Computed values

[DFT (r2SCAN)] Mo₃VTa₂ (space group P4/mmm): phonon resistivity ρph perpendicular to c at room temperature = 5.810 μΩ cm, 300 K lattice-scattering resistivity along c = 7.070 μΩ cm, electron-phonon coupling constant λ = 0.354, electronic MFP λe (T = 300 K) = 12.07 nm
[HISS] Al₅PAs₄ (space group R3m), at the lattice parameters of Ga₅PAs₄: calculated bandgap = 2.3 eV
[DFT-PBEsol] SrBaSi₄ (space group Immm): vL (polycrystal) = 4.785 km s⁻¹, isotropic aggregate VS = 2.660 km s⁻¹, Debye temperature (elastic) = 308.2 K
[DFT-PBEsol] Al₄GaInAs₆ (space group P3m1): formation enthalpy = -0.4 eV/atom
[DSH+SOC] ZnSe (space group R3m): calculated Eg^dir = 2.839 eV; vs experimental value: ZnSe (cubic, F-43m): band gap = 2.6 eV
[DFT-PBEsol] MnCs₂Cl₄Br₂ (space group I4/mmm) (remark: doubtful): hole conductivity effective mass (directional harmonic mean) = 1.428 m₀
[DFT-PBEsol] V₂WSiC₄ (space group P3m1): elastic stiffness constant C33 = 363.7 GPa, elastic stiffness constant C44 = 65.22 GPa, Poisson's ratio (Voigt–Reuss–Hill average) = 0.350, vL (polycrystal) = 7.008 km s⁻¹, isotropic aggregate VS = 3.365 km s⁻¹, Debye temperature (elastic) = 502.4 K
[PET-OMat-S (machine-learned potential)] Al₃Rh₂Re (space group P4/mmm): highest Gamma-point phonon wavenumber of the calculated cell = 376.3 1/cm
[GLLB-SC] Mg3ZnO4 (space group Cmmm), +3.6% biaxial strain in the (001) plane: calculated bandgap = 5.4 eV
[DFT-PBEsol] VNb₂TaN₄ (space group P3m1): electronic density of states near the Fermi level (within about 0.2 eV) = 0.133 states/eV per atom, Hill-averaged shear modulus GH = 235.7 GPa, E_VRH = 575.2 GPa, elastic stiffness constant C11 = 616.7 GPa, elastic stiffness constant C12 = 213.3 GPa, elastic stiffness constant C13 = 150.6 GPa
[r2SCAN+rVV10] Pt₅PdCo₂ (space group I4/mmm), uniaxial [001] strain of -1.2%: electronic density of states near the Fermi level (within about 0.2 eV) = 0.774 states/eV per atom, spin polarisation near the Fermi level = -19.41 %, largest single-site spin moment (m_max) = 2.265 Bohr magnetons, σ (uniaxial, tension positive) = -2.347 GPa
[hybrid DFT (HSE06)] NaLi2PBr6 (space group R-3) (remark: doubtful): me* = 1.64 m₀
[DFT-PBEsol] TiHf₃C₂Si₂ (space group P3m1): softest optical mode frequency at q = 0 (negative if unstable) = 71.32 1/cm, phonon resistivity ρph perpendicular to c at room temperature = 19.47 μΩ cm, 300 K lattice-scattering resistivity along c = 24.87 μΩ cm, electron-phonon coupling constant λ = 0.417, electronic MFP λe (T = 300 K) = 7.472 nm
[PET-MAD-S 1.6 (machine-learned potential)] GaAgMg₂S₄ (space group I4̄2m): elastic stiffness constant C44 = 28.00 GPa, Poisson's ratio (Voigt–Reuss–Hill average) = 0.349, vL (polycrystal) = 5.134 km s⁻¹, isotropic aggregate VS = 2.472 km s⁻¹, Debye temperature (elastic) = 294.6 K
[rev-vdW-DF2] SnGeBi₂Te₅ (space group R3m) (remark: doubtful: it includes the strain energy of another functional's geometry): formation enthalpy = -0.2 eV/atom
[DD-PBE0] SnCu₄SiS₆ (space group Cm), biaxial ε∥ = -1.2%, (001) plane: calculated bandgap = 1.2 eV; vs experimental value: unstrained Cu2Sn0.5Si0.5S3 (alloy, Cc): band gap = 1.4 eV
[DFT (r2SCAN)] Al₃InN₄ (space group P3m1), uniaxial [0001] strain of +3%: softest optical mode frequency at q = 0 (negative if unstable) = 98.65 1/cm, average lattice thermal conductivity at room temperature = 93.05 W m-1 K-1, 300 K lattice thermal conductivity (LTC) transverse to the c axis = 117.2 W m-1 K-1, lattice thermal conductivity κL along c at room temperature = 44.84 W m-1 K-1, mean κ_lat of the monoisotopic crystal at room temperature = 93.56 W m-1 K-1
[DFT (LDA)] Ga₂RhRu (space group Fm3̄m): electronic density of states near the Fermi level (within about 0.2 eV) = 0.280 states/eV per atom
[DFT-PBEsol] Ga₂InP₃ (space group P6₃mc): calculated bandgap = 0.9 eV
[B3PW91] chalcopyrite silver selenogallate, under 1.5 GPa: cell volume per atom = 25 Å^3/atom; vs experimental value: AgGaSe2 (I-42d) at ambient pressure: volume = 24.26 Å³/atom (diffraction)
[hybrid DFT (HSE06)] Rb2CrBr4 (space group I4/mmm): cell volume per atom = 35 Å^3/atom
[DFT (LDA)] AlGa₂ZnBa (space group I4̄m2), uniaxial [001] strain of +2%: cell volume per atom = 21 Å^3/atom
[DFT-PBEsol] Na₂K₂GeO₄ (space group C2/m), at the lattice parameters of K₂Na₂SnO₄: softest optical mode frequency at q = 0 (negative if unstable) = -233.0 1/cm
[hybrid DFT (HSE06)] InAl4P4Sb (space group R3m), on the lattice of InAl4P4As: calculated Eg^dir = 1.573 eV
[optB88-vdW] Sc2S3 (space group P21/m): calculated bandgap = 1.4 eV; vs experimental value: Sc2S3 (Fddd): band gap = 2.78 eV
[hybrid DFT (HSE06)] Bi₂BeK₂Cs₂ (space group R3m): formation enthalpy = -0.3 eV/atom
[DFT-PBEsol] NbIr3 (space group Pm-3m), +0.75% biaxial strain in the (001) plane: softest optical mode frequency at q = 0 (negative if unstable) = 134.0 1/cm
[r2SCAN+rVV10] Ge3S4Te2 (space group P-3m1): cell volume per atom = 22 Å^3/atom
[DFT (LDA)] CuCaGe (space group P6₃/mmc) (remark: doubtful: it relaxed to a cell whose proportions differ from the given one's by over 8%): cell volume per atom = 20 Å^3/atom; vs experimental value: CuCaGe (Pna21): volume = 19.46 Å³/atom (diffraction)
[MACE-MPA-0 (machine-learned potential)] Ti4MoPd (space group P4/mmm) (remark: doubtful: the cell is unstable against strain in DFT): K0 = 144 GPa
[optPBE-vdW] Rh₂AgSi (space group P4/mmm): calculated bandgap = 0.0 eV
[hybrid DFT (HSE06)] CdScCsCl₆ (space group P312): elastic stiffness constant C33 = 16.01 GPa, elastic stiffness constant C44 = 5.41 GPa, Poisson's ratio (Voigt–Reuss–Hill average) = 0.326, vL (polycrystal) = 2.921 km s⁻¹, isotropic aggregate VS = 1.484 km s⁻¹, Debye temperature (elastic) = 152.7 K